formula & space group & system & method & remark & result & lab value \\
\hline
MgCd3Te4 & Pmm2, No. 25 & - & HISS & - & wavenumber of the lowest-lying optical phonon at the Brillouin zone centre (negative if imaginary) 36.68 cm⁻¹ & - \\
RbSrH2F & P4/mmm, No. 123 & - & LDA & - & elastic constant C13 12.09 GPa; elastic constant C33 121.8 GPa; elastic constant C44 12.42 GPa; Poisson's ratio (Voigt–Reuss–Hill average) 0.257; isotropic aggregate VP 4.126 km s⁻¹; polycrystalline transverse sound velocity 2.360 km s⁻¹ & - \\
cobalt digermanide (CoGe2) & Cmce, No. 64 & +3% biaxial strain in the (100) plane, other dimensions held & r²SCAN & - & mean distance to the closest neighbouring atom 2.496 Å; smallest first-neighbour distance of cobalt 2.487 Å; maximum distance from Co to its first-shell neighbors 2.526 Å & - \\
InGaSeTe & P3m1 & -1% biaxial strain in the (0001) plane & HSE06+D3 & - & computed min. direct gap 1.057 eV; E_strained − E_unstrained 1.749 meV per atom; direction-averaged in-plane stress σip (positive for tension) -0.890 GPa & - \\
ZrTi3Se8 & Cm, No. 8 & - & GGA-PBEsol & - & isotropic shear modulus μ (Hill approximation) 30.20 GPa; VRH Young's modulus 79.27 GPa; max. Γ phonon freq. (computed cell) 279.7 cm⁻¹; Poisson's ratio (Voigt–Reuss–Hill average) 0.313; isotropic aggregate VP 4.349 km s⁻¹; polycrystalline transverse sound velocity 2.271 km s⁻¹ & - \\
Ga2Se2Te & I41md, No. 109 & -1% uniaxial strain along [001] & r²SCAN & - & volume per atom 29 A^3/atom & unstrained Ga2Se2Te (I41md): volume 28.26 Å³/atom (diffraction) \\
cinnabar-type mercury oxide & - & +4.5% biaxial strain in the (11-20) plane, other dimensions held & r2SCAN+D3(BJ) & without LO-TO splitting & highest phonon wavenumber at q = 0 (without LO–TO splitting) 616 cm⁻¹ & - \\
PtZn2Cu & Cmmm & - & HSE & - & computed band gap 0.0 eV & - \\